Task: estimate the r2SCAN+rVV10 result for C18H20MnN4O6S2 (space group P-1).
Answer: electron effective mass 5.00 m0

Task: estimate the r2SCAN+rVV10 result for tetragonal Au2 In1 Te4 (space group I4_1/amd, #141).
Answer: Im ε_inter at ħω = 3 eV 10 and Im ε_inter at ħω = 5 eV 9.9

Task: estimate the r2SCAN+rVV10 result for monoclinic Na3 Nd2 Pr1 Te6 (space group C2/m, #12).
Answer: ΔEf -1.6 eV per atom

Task: estimate the r2SCAN+rVV10 result for RbSn4S8 (space group C2/m).
Answer: Im ε_inter at ħω = 3 eV 1.1 and Im ε_inter at ħω = 5 eV 6.7

Q: What does DFT (r2SCAN) give for C8H16O4 (space group I4)?
A: The non-SOC r2SCAN band gap is 7.02 eV.

Q: What does DFT (r2SCAN) give for tetragonal Ag2 Si2 Yb1 (space group I4/mmm, #139)?
A: The n(Si 3p) per atom summed over filled states is 3.2 and the occupied Si 3p band center relative to the Fermi level is -3.35 eV.

Q: What does r2SCAN+U give for tetragonal Cl2 F1 K1 Mn1 (space group P4/mmm, #123)?
A: The n(F 2p) per atom summed over filled states is 5.8 and the fluorine 2p band centre (filled states only, valence band top at zero) is -3.53 eV.

Task: estimate the r2SCAN+rVV10 result for LaAcI4 (space group P2/m).
Answer: ΔEf -1.6 eV per atom

Q: What does DFT (r2SCAN) give for monoclinic N2 P1 S3 Y6 (space group C2/m, #12)?
A: The avg. Bader vol. (Y) is 14.6 Å³, the avg. Bader vol. (P) is 27.4 Å³, the avg. Bader vol. (N) is 18.1 Å³ and the avg. Bader vol. (S) is 26.5 Å³.

Q: What does DFT (r2SCAN) give for tetragonal Ca1 P1 Pd5 (space group P4/mmm, #123)?
A: The ρ × λ (worst axis) is 24.4 ×10⁻¹⁶ Ω m².

Q: What does DFT (r2SCAN) give for orthorhombic N1 Nb3 Zn1 (space group Cmcm, #63)?
A: The volume-normalized absorption cross section of a small nanosphere in water (400–700 nm) is 12 μm²/μm³ and the volume-normalized absorption cross section of a small nanosphere in water (700–1350 nm) is 4.3 μm²/μm³.

Q: What does DFT (r2SCAN) give for Li2TaVSe4 (space group P-6m2)?
A: The Ta 5d partial density of states at the Fermi level per eV per Ta atom is 0.42, the V 3d partial density of states at the Fermi level per eV per V atom is 0.52 and the Se 4p partial density of states at the Fermi level per eV per Se atom is 0.058.

Task: estimate the DFT (r2SCAN) result for monoclinic As2 P3 Te1 Y6 (space group C2/m, #12).
Answer: modulus of rigidity (G) 58.2 GPa, Young's modulus E 142 GPa, Poisson coefficient 0.22, crystal density 5.11 g cm⁻³, inverse volume compressibility 83.6 GPa and universal anisotropy index (5G_V/GR + KV/KR − 6) 0.48

Q: What does hybrid DFT (HSE06) give for trigonal Gd1 O2 S1 Sm1 (space group P3m1, #156) (remark: 4f levels left out)?
A: The calculated band gap is 4.0 eV.

Task: estimate the DFT (r2SCAN) result for triclinic Nb18 O50 P3 (space group P1, #1).
Answer: Nb 4d partial density of states at the Fermi level per eV per Nb atom 0.47, P 3p partial density of states at the Fermi level per eV per P atom 0.006 and O 2p partial density of states at the Fermi level per eV per O atom 0.009

Q: What does r2SCAN+rVV10 shifted to the HSE06 gap give for C20H20Cl4CuN14 (space group P-1)?
A: The long-wavelength index of refraction is 1.75, the ε∞ is 3.06, the 589 nm refractive index is 1.79, the Δn (long-wavelength limit) is 0.145, the double refraction for 589 nm light is 0.163 and the reciprocal dispersive power is 22.

Q: What does DFT (r2SCAN) give for rhombohedral Ag1 Ca1 Pd1 Zn1 (space group R3m, #160)?
A: The calculated band gap is 0.0 eV.

Task: estimate the DFT (r2SCAN) result for cubic Pd1 Ti6 Zn1 (space group Pm-3, #200).
Answer: avg. Bader vol. (Ti) 13.6 Å³, avg. Bader vol. (Pd) 25.6 Å³ and avg. Bader vol. (Zn) 21.7 Å³

Task: estimate the DFT (r2SCAN) result for trigonal Au1 C1 N1 Ti3 (space group P-3m1, #164).
Answer: free-carrier plasma frequency 2.16 eV, RMS Fermi velocity 2.91 ×10⁵ m/s, resistivity–mean free path product (ρλ) 33.4 ×10⁻¹⁶ Ω m², lowest plasma frequency ωp 1.79 eV, maximum Drude plasma frequency 2.32 eV and ρ0λ along the best axis 28.9 ×10⁻¹⁶ Ω m²

Task: estimate the DFT (r2SCAN) result for Ca8P5Se (space group I-4).
Answer: modulus of rigidity (G) 30.6 GPa, Young's modulus E 76.7 GPa, Poisson coefficient 0.25, crystal density 2.76 g cm⁻³, inverse volume compressibility 52.1 GPa and universal anisotropy index (5G_V/GR + KV/KR − 6) 0.31

Task: estimate the r2SCAN+rVV10 result for monoclinic Bi2 Cd1 S4 (space group C2/m, #12).
Answer: ΔEf -0.6 eV per atom

Q: What does r2SCAN+rVV10 give for monoclinic Ag2 Np1 Rb2 S4 (space group C2/m, #12)?
A: The neptunium 5f band centre (filled states only, valence band top at zero) is -0.92 eV, the n(S 3p) per atom summed over filled states is 4.8 and the sulfur 3p band centre (filled states only, valence band top at zero) is -2.44 eV.

Task: estimate the DFT (r2SCAN) result for tetragonal Ag1 Ir1 Mg2 (space group P4/mmm, #123).
Answer: volume-normalized absorption cross section of a small nanosphere in water (400–700 nm) 21 μm²/μm³ and volume-normalized absorption cross section of a small nanosphere in water (700–1350 nm) 4.0 μm²/μm³

Q: What does DFT (r2SCAN) give for SrPd4In (space group F-43m)?
A: The ε1 at 633 nm is -8.2 and the imaginary dielectric function ε2(633 nm) is 21.

Q: What does r2SCAN+rVV10 give for Na3Bi (space group Fm-3m)?
A: The calculated minimum vertical gap between the valence and conduction bands is 0.27 eV and the calculated E_gap with SO coupling is 0.00 eV.
In the lab, Na3Bi (6-layer polytype, P63/mmc) shows a band gap of 0.07 eV (film, 4 layers, 4.5 K, scanning tunnelling spectroscopy). In the lab, Na3Bi (bilayer (two triple layers), (001) oriented, P63/mmc) shows a band gap of 0.41 eV (few layers, film, 2 layers, 5 K, scanning tunnelling spectroscopy).

Task: estimate the DFT (r2SCAN) result for orthorhombic Ge2 Ir1 Sc3 (space group Pnma, #62).
Answer: n(Sc 3d) per atom summed over filled states 1.8, occupied Sc 3d band center relative to the Fermi level -2.05 eV, n(Ir 5d) per atom summed over filled states 8.1, occupied Ir 5d band center relative to the Fermi level -3.13 eV, n(Ge 4s) per atom summed over filled states 1.4 and occupied Ge 4s band center relative to the Fermi level -8.86 eV

Task: estimate the DFT (r2SCAN) result for cubic Co2 Mg3 Si1 (space group Fd-3m, #227).
Answer: n(Co 3d) per atom summed over filled states 8.1, occupied Co 3d band center relative to the Fermi level -1.89 eV, n(Si 3p) per atom summed over filled states 3.6 and occupied Si 3p band center relative to the Fermi level -4.08 eV

Task: estimate the r2SCAN+rVV10 result for the Mössbauer hyperfine parameters of 121Sb in orthorhombic La3 Rh1 Sb1 (space group Pnma, #62).
Answer: chemical isomer shift of antimony with respect to InSb 1.36 mm/s, e²qQ for Sb 1.09 mm/s, electric field gradient Vzz at Sb -2.49 ×10²¹ V/m² and EFG asymmetry parameter η at the Sb site 0.43

Q: What does r2SCAN+rVV10 give for tetragonal Bi2 Ca1 Sn1 (space group P4/mmm, #123)?
A: The first-neighbor distance r(Bi–Bi) is 3.22 Å and the NN Ca–Sn separation is 3.28 Å.

Task: estimate the r2SCAN+rVV10 result for tetragonal Ag2 As1 Ga1 Se4 (space group I-4, #82).
Answer: ΔE(VB1–VB2) 0.64 eV

Q: What does DFT (r2SCAN) give for cubic Pr1 Tl3 (space group Pm-3m, #221)?
A: The bulk modulus B0 is 52 GPa.

Q: What does DFT (r2SCAN) give for monoclinic Ga2 Ge5 Y4 (space group P2/m, #10)?
A: The elastic modulus c46 is -0.4 GPa.